Computed values

| compound | symmetry | system | experiment | method | remark | result |
|---|---|---|---|---|---|---|
| Cu2BiPS2 | #139 | - | - | MACE-MPA-0 (machine-learned potential) | - | lowest q = 0 optical phonon frequency ν_opt (minus sign if imaginary) -73.12 cm-1 |
| Sn2Sb2Se5 | #8 | +2.4% biaxial strain in the (001) plane | - | PBEsol | - | maximum first-shell Se–neighbour separation r_max 3.218 Å; out-of-plane strain normal to (001) -1.371 % |
| VLiCs2O4 | #36 | +2% biaxial strain in the (001) plane | - | PBEsol | doubtful | average electron effective mass 4.00 mₑ |
| Heusler InMgNi2 | - | - | - | MACE-MPA-0 (machine-learned potential) | - | formation energy per atom -0.20 eV per atom |
| AlBSb2 | #160 | - | - | PBE+D3 | - | average DOS within approximately ±0.2 eV of the Fermi level 0.038 states/eV per atom |
| CdPbTe2 | #156 | at 1.5 GPa | - | PBE | - | direction-averaged hole mass m_h (harmonic mean) 0.384 mₑ |
| Co4BC | #97 | - | - | PET-OMat-S (machine-learned potential) | without LO-TO splitting | ω_max(Γ) 528 cm-1 |
| VCoSi2 | #47 | - | - | r²SCAN | - | volume 11.5 Å3/atom |
| SnZrBa2O6 | #123 | - | BaZr0.5Sn0.5O3 (alloy, Pm-3m): band gap = 4.2 eV (UV-vis diffuse reflectance at room temperature) | PBEsol | - | calculated VBM–CBM gap 3.33 eV |
| CdHg5S6 | C2 | - | - | PBE | - | avg. 1NN shell distance (S site) 2.515 Å |
| ordered Ba0.5Ca0.5NbO3 | #25 | - | - | MACE-MPA-0 (machine-learned potential) | - | volume 13.8 Å3/atom |
| Ti2CN | R-3m | -3% biaxial strain in the (0001) plane | - | GFN1-xTB (tight binding) | - | strain energy 25.09 meV/atom; mean in-plane stress (negative in compression) -14.99 GPa |
| ordered AlP0.5As0.25Sb0.25 | #8 | - | - | MACE-MPA-0 (machine-learned potential) | - | bulk modulus B_0 80 GPa |
| Al2In5P2As5 | #160 | +1% uniaxial strain along [0001] | - | MACE-MPA-0 (machine-learned potential) | - | strain energy 0.776 meV/atom; σ_uniaxial (tensile > 0) 0.924 GPa |
| ordered CdS0.5Se0.5 | #156 | at 1 GPa | - | PBE+D4 | - | lowest q = 0 optical phonon frequency ν_opt (minus sign if imaginary) 28.22 cm-1 |
| SnAuCuPd | #25 | -3.6% biaxial strain in the (100) plane | - | MACE-MPA-0 (machine-learned potential) | - | volume 16.4 Å3/atom |